MgAl2Se4 in I422
functional: DFT (PBEsol)
cell volume per atom: 22.8 Å3/atom

Ba2HgTe2F2 in P-4m2
functional: DFT (PBEsol)
electron effective mass: 0.24 m_0

CaPbMo2O8 in I-4
functional: DFT (r2SCAN)
directionally averaged lattice thermal conductivity κL at 300 K: 1.697 W/m-K
phonon thermal conductivity perpendicular to the c-axis at 300 K: 1.761 W/m-K
lattice thermal conductivity parallel to c (300 K): 1.568 W/m-K
average lattice thermal conductivity of the isotopically pure crystal at 300 K: 1.702 W/m-K

Sb4S5Te in C2/m
functional: PET-OMAD-S (machine-learned potential)
lowest optical-branch frequency at the BZ center (negative for an imaginary mode): -88.90 1/cm

beta-MoGe2, ε_[001] = -0.8%, uniaxial
functional: hybrid DFT (HSE06)
lowest optical-branch frequency at the BZ center (negative for an imaginary mode): 189.7 1/cm

HfGeO4 in C2/m
functional: hybrid DFT (HSE06)
mean bond length between the Hf site and its 6 nearest neighbours: 2.089 angstrom

RbBiCl3F in Cm
functional: DFT (r2SCAN)
G_Hill: 9.76 GPa
isotropic Young's modulus in the Voigt–Reuss–Hill (VRH) scheme: 24.38 GPa
Poisson's ratio (Voigt–Reuss–Hill average): 0.249
polycrystalline longitudinal elastic wave velocity vl: 2.774 km s⁻¹
speed of sound (shear waves, polycrystal): 1.602 km s⁻¹

KAgSe in P63/mmc
functional: r2SCAN0
computed minimum direct band gap: 1.964 eV

Ag2Pd3Sn2 in R3m
functional: PET-OMAD-S (machine-learned potential)
stiffness matrix element C44: 18.47 GPa
Poisson's ratio (Voigt–Reuss–Hill average): 0.409
polycrystalline longitudinal elastic wave velocity vl: 3.807 km s⁻¹
speed of sound (shear waves, polycrystal): 1.494 km s⁻¹
Debye temperature from elastic wave velocities: 192.8 K

InAl3Sb4 in P3m1
functional: hybrid DFT (HSE06)
unit-cell edge length a: 4.414 angstrom
cell length c: 14.55 angstrom
volumetric mass density: 4.618 g/cm³
mean nearest-neighbor separation: 2.692 angstrom
distance from indium to the closest atom in its first coordination shell: 2.767 angstrom
longest In bond length in the first coordination shell: 2.827 angstrom

beta-HgS in F-43m, +1% axial strain along [001] at fixed cross-section
functional: HSEsol
computed electronic band gap: 0.31 eV
experimental value: HgS (F-43m): optical gap = 0.54 eV (film, absorption edge from transmission and reflection)

Zr5Hg in P4/mmm
functional: DFT (PBEsol)
formation energy: -0.11 eV/atom

Li2TlGaTe4 in I-4, ε_[001] = -2%, uniaxial
functional: DFT (r2SCAN)
remark: without LO-TO splitting
maximum zone-center phonon frequency (no LO-TO splitting): 326 1/cm

wurtzite ZnTe in P63mc, +2% biaxial strain in the (11-20) plane
functional: hybrid DFT (HSE06)
remark: without LO-TO splitting
maximum zone-center phonon frequency (no LO-TO splitting): 170 1/cm
experimental value: unstrained ZnTe (zinc blende, F-43m): highest zone-centre phonon = 177 cm⁻¹ (single crystal, 300 K, off-resonance Raman)

ZnSc2Au in Fm-3m
functional: hybrid DFT (HSE06)
computed electronic band gap: 0.00 eV

PbGe3Te8 in P422
functional: r2SCAN+SOC
remark: doubtful: it includes the strain energy of another functional's geometry
formation energy: 0.08 eV/atom

Sn3S2Se4 in P-3m1, +4.5% biaxial strain in (0001), no Poisson relaxation
functional: DFT-LDA
lowest optical-branch frequency at the BZ center (negative for an imaginary mode): 10.06 1/cm

In3Ga3P5Bi in Cm
functional: PET-OMAD-S+D3(BJ) (machine-learned potential)
G_Hill: 27.69 GPa
isotropic Young's modulus in the Voigt–Reuss–Hill (VRH) scheme: 73.06 GPa
max. Γ phonon freq. (computed cell): 363.8 1/cm
Poisson's ratio (Voigt–Reuss–Hill average): 0.319
polycrystalline longitudinal elastic wave velocity vl: 4.403 km s⁻¹
speed of sound (shear waves, polycrystal): 2.270 km s⁻¹

Hg3SeTe2 in Pmm2
functional: DFT (PBEsol)
cell volume per atom: 32.5 Å3/atom

TiNbO4 in Cmmm
functional: RPA@r2SCAN
formation energy: -2.91 eV/atom

RbK2TlBr4 in P2/m, under biaxial strain of +2.4% in the (001) plane
functional: DFT (r2SCAN)
cell volume per atom: 38.4 Å3/atom

Cd2HgZnS4 in R3m, +3% uniaxial strain along [1-100], other dimensions held
functional: DFT (PBEsol)
remark: without LO-TO splitting
maximum zone-center phonon frequency (no LO-TO splitting): 309 1/cm

Rh2NiZn4 in I4/mmm
functional: PBEsol+DMFT
largest paramagnetic-state d-shell local moment at long times: 0.028 μ_B
largest unscreened (instantaneous) d-shell local moment: 1.008 μ_B
quasiparticle mass enhancement 1/Z: 1.119

CaMgAsH in P4/nmm
functional: DFT (PBEsol)
formation energy: -0.77 eV/atom